Q: What does MACE-MPA-0 (a learned potential that was trained on PBE), at its own relaxed structure and not DFT's give for alpha-Mg3Sb2?
A: The formation energy from the elements is -0.4 eV per atom.
Measurements on Mg3Sb2 (P-3m1) find a formation enthalpy of -0.59 eV/atom.

Task: estimate the HSE result for C15 Co2Hf (remark: in its own antiferromagnetic order).
Answer: magnetic moment 0.0 Bohr magnetons per atom

Task: estimate the rVV10 result for monoclinic Cl5Ta (space group C2/m).
Answer: formation energy from the elements -1.6 eV per atom
Experimentally, it has a formation enthalpy of -859 kJ/mol (monoclinic, 298 K).

Q: What does HSE06+D3 give for wurtzite MgTe?
A: The volume per atom is 32 Å³/atom.
In the lab, it shows a volume of 32.42 Å³/atom (diffraction).

Task: estimate the r2SCAN, corrected for spin-orbit coupling result for Bi2CdS4 (space group C2/m).
Answer: formation energy from the elements -0.4 eV per atom

Q: What does GGA-PBEsol give for hexagonal H9K2Re (space group P-62m)?
A: The formation energy from the elements is -0.3 eV per atom.

Q: What does G₀W₀@r2SCAN, plus r2SCAN's shift by spin-orbit coupling give for Ba2YInTe5 (space group Cmc21) (on the r2SCAN+rVV10 structure)?
A: The theoretical minimum direct band gap is 1.57 eV.
In experiments on it, the band gap is 1.36 eV (powder, diffuse reflectance).

Q: What does r2SCAN+D4 give for β-Ge3N4 (space group P63/m)?
A: The theoretical minimum direct band gap is 2.75 eV.